fcc Ti was studied in AM05, where its elastic constant C44 equals 59.57 GPa, its Poisson's ratio (Hill average) equals 0.351, its longitudinal speed of sound in a polycrystal equals 5.885 km/s, its transverse speed of sound in a polycrystal equals 2.817 km/s and its elastic Debye temperature equals 368.9 K. When Ti (P63/mmc) is measured, the Poisson's ratio is 0.32 (commercially pure), the longitudinal speed of sound is 6100 m/s (298 K) and the transverse speed of sound is 3.12 km/s (at room temperature). When Ti (α, A3, P63/mmc) is measured, the Debye temperature is 415 K.

PbGe₂ (space group P6̄m2, no. 187) was studied in PET-MAD-S 1.6 (machine-learned potential), where its elastic constant C44 equals 17.64 GPa.

RuMoN₂ (space group P3̄m1, no. 164) was studied in MACE-MPA-0 (machine-learned potential), where its elastic constant C44 equals 103.1 GPa.

Au (space group I4/mmm) was studied in PET-OMat-S (machine-learned potential), where its elastic constant C44 equals 36.42 GPa and its Poisson's ratio (Hill average) equals 0.454. When Au (phase not stated) is measured, the Poisson's ratio is 0.42 (form not known).

GaVC₂ (space group P3m1, no. 156) was studied in PET-OMAD-S (machine-learned potential), where its elastic constant C44 equals 40.66 GPa, its Poisson's ratio (Hill average) equals 0.366, its longitudinal speed of sound in a polycrystal equals 6.774 km/s, its transverse speed of sound in a polycrystal equals 3.112 km/s and its elastic Debye temperature equals 457.4 K.

Within PET-OMAD-S (machine-learned potential), CaMg2As2 (space group P-3m1) is found to have an elastic constant C44 of 40.14 GPa, a Poisson's ratio (Hill average) of 0.212, a longitudinal speed of sound in a polycrystal of 5.341 km/s, a transverse speed of sound in a polycrystal of 3.228 km/s and an elastic Debye temperature of 374.1 K.

Within MACE-MPA-0 (machine-learned potential), V₃InO₆ (space group R3, no. 146) (remark: doubtful) is found to have an elastic constant C44 of 5.76 GPa, a Poisson's ratio (Hill average) of 0.380, a longitudinal speed of sound in a polycrystal of 5.002 km/s, a transverse speed of sound in a polycrystal of 2.200 km/s and an elastic Debye temperature of 254.4 K.

Within SevenNet-l3i5 (machine-learned potential), Mg₃Sn₂O₅ (space group I4/mmm, no. 139) (remark: doubtful: it relaxed to a cell whose proportions differ from the given one's by over 8%) is found to have an elastic constant C44 of 0.64 GPa and a Poisson's ratio (Hill average) of 0.289.

Hg3Zn3SSe5 (space group P3m1) was studied in PET-OMAD-S (machine-learned potential), where its elastic constant C44 equals 17.26 GPa, its Poisson's ratio (Hill average) equals 0.348, its longitudinal speed of sound in a polycrystal equals 3.442 km/s, its transverse speed of sound in a polycrystal equals 1.662 km/s and its elastic Debye temperature equals 190.5 K.

Within MACE-MPA-0 (machine-learned potential), La₂Ti₂O₅S (space group P4/mmm, no. 123) is found to have an elastic constant C44 of 10.04 GPa.

BiAsSe₂Te (space group R3m, no. 160) was studied in PET-MAD-S 1.6+D3(BJ) (machine-learned potential), where its elastic constant C44 equals 19.64 GPa and its Poisson's ratio (Hill average) equals 0.301.

Within MACE-MPA-0 (machine-learned potential), ordered AlP₀.₈Sb₀.₂ (space group I4̄, no. 82) is found to have an elastic constant C44 of 56.57 GPa, a Poisson's ratio (Hill average) of 0.293, a Vickers hardness (empirical estimate) of 6.352 GPa, a longitudinal speed of sound in a polycrystal of 7.109 km/s, a transverse speed of sound in a polycrystal of 3.845 km/s and an elastic Debye temperature of 454.5 K.

RhPtCu₆ (space group P6̄m2, no. 187) was studied in PET-OMat-S (machine-learned potential), where its elastic constant C44 equals 43.38 GPa.

CoCu₂Al (space group P4mm, no. 99) was studied in EAM (force field) (remark: doubtful: it relaxed to a cell whose proportions differ from the given one's by over 8%), where its elastic constant C44 equals 74.12 GPa and its Poisson's ratio (Hill average) equals 0.365.

In₂VCS (space group P6̄m2, no. 187) was studied in PET-OMat-S (machine-learned potential), where its elastic constant C44 equals 8.54 GPa.

NaLiS (space group P6₃/mmc, no. 194) was studied in PET-OMAD-S+D3(BJ) (machine-learned potential), where its elastic constant C44 equals 34.27 GPa, its Poisson's ratio (Hill average) equals 0.210, its longitudinal speed of sound in a polycrystal equals 5.983 km/s, its transverse speed of sound in a polycrystal equals 3.624 km/s and its elastic Debye temperature equals 473.6 K.

Within PET-OMat-S (machine-learned potential), TlAlPAs (space group R3m) is found to have an elastic constant C44 of 25.09 GPa, a Poisson's ratio (Hill average) of 0.287, a longitudinal speed of sound in a polycrystal of 4.125 km/s, a transverse speed of sound in a polycrystal of 2.253 km/s and an elastic Debye temperature of 253.2 K.

ordered W₀.₅Mo₀.₅N (space group R3, no. 146) was studied in MACE-MPA-0 (machine-learned potential), where its elastic constant C44 equals 215.0 GPa.

ZrZn3 (space group Pm-3m) was studied in WC, where its elastic constant C44 equals 77.30 GPa, its Poisson's ratio (Hill average) equals 0.298, its longitudinal speed of sound in a polycrystal equals 4.883 km/s, its transverse speed of sound in a polycrystal equals 2.621 km/s and its elastic Debye temperature equals 345.1 K.

MnSnO3 (space group R3c) was studied in rigid-ion Morse (force field) (remark: not the ground state), where its elastic constant C44 equals 99.32 GPa, its Poisson's ratio (Hill average) equals 0.270, its longitudinal speed of sound in a polycrystal equals 6.783 km/s, its transverse speed of sound in a polycrystal equals 3.807 km/s and its elastic Debye temperature equals 553.9 K.

Within SevenNet-l3i5 (machine-learned potential), ordered IrGe₀.₁₂₅Si₀.₈₇₅ (space group R3, no. 146) is found to have an elastic constant C44 of 32.98 GPa, a Poisson's ratio (Hill average) of 0.430, a longitudinal speed of sound in a polycrystal of 4.581 km/s, a transverse speed of sound in a polycrystal of 1.600 km/s and an elastic Debye temperature of 226.5 K.

rocksalt CdTe (space group Fm3̄m, no. 225) was studied in rev-vdW-DF2, where its elastic constant C44 equals 15.18 GPa, its Poisson's ratio (Hill average) equals 0.312, its longitudinal speed of sound in a polycrystal equals 3.323 km/s, its transverse speed of sound in a polycrystal equals 1.736 km/s and its elastic Debye temperature equals 188.4 K. When CdTe (F-43m) is measured, the longitudinal speed of sound is 3.08 km/s and the Debye temperature is 164 K (from elastic constants). When CdTe (zincblende, F-43m) is measured, the Poisson's ratio is 0.41 and the transverse speed of sound is 1.7 km/s (300 K).

Within PET-OMat-S (machine-learned potential), CSi7 (space group P-4m2) is found to have an elastic constant C44 of 79.04 GPa, a Poisson's ratio (Hill average) of 0.234, a Vickers hardness (empirical estimate) of 9.840 GPa, a longitudinal speed of sound in a polycrystal of 8.731 km/s, a transverse speed of sound in a polycrystal of 5.141 km/s and an elastic Debye temperature of 652.6 K.

Within SevenNet-0 (machine-learned potential), AgAlOSe (space group R3m) is found to have an elastic constant C44 of 4.67 GPa and a Poisson's ratio (Hill average) of 0.360.